Calculated properties

- Ca4SiGe (R-3m): HSE06 (remark: doubtful: it includes the strain energy of another functional's geometry) formation energy -0.56 eV/atom
- TiNbSe4 (P2/m, no. 10): LDA density of states within about 0.2 eV of the Fermi level 0.527 states/eV per atom
- Ba2Zn2Sb2O (P63/mmc, no. 194): GGA-PBEsol (remark: doubtful: two programs disagree under PBEsol) mean electronic relative permittivity 12.89, long-wavelength refractive index (mean over directions) 3.590
- Nb2V3Al (R-3m, no. 166), (11-20) plane strained biaxially by +1.2%: r²SCAN strain normal to the (11-20) plane -1.283 %
- InAuSn (F-43m, no. 216): r²SCAN density of states within about 0.2 eV of the Fermi level 0.318 states/eV per atom, mean Fermi velocity 11.23 10⁵ m/s, Drude plasma energy (mean over directions) 6.691 eV, resistivity times mean free path, ρλ (mean over directions) 13.14 10⁻¹⁶ Ω m²
- Cs2RbScF6 (Fm-3m, no. 225): LDA calculated smallest direct gap 6.434 eV
- ScNi4Ga (Cmmm): SevenNet-0 (machine-learned potential) bulk modulus 154 GPa
- Ba2ZrTiO6 (Fm-3m, no. 225), +1.5% strain along [111], no Poisson relaxation: r²SCAN0+SOC calculated band gap 4.84 eV [measured: unstrained Ba2ZrTiO6 (alloy, Pm-3m): band gap 3.3 eV (diffuse reflectance)]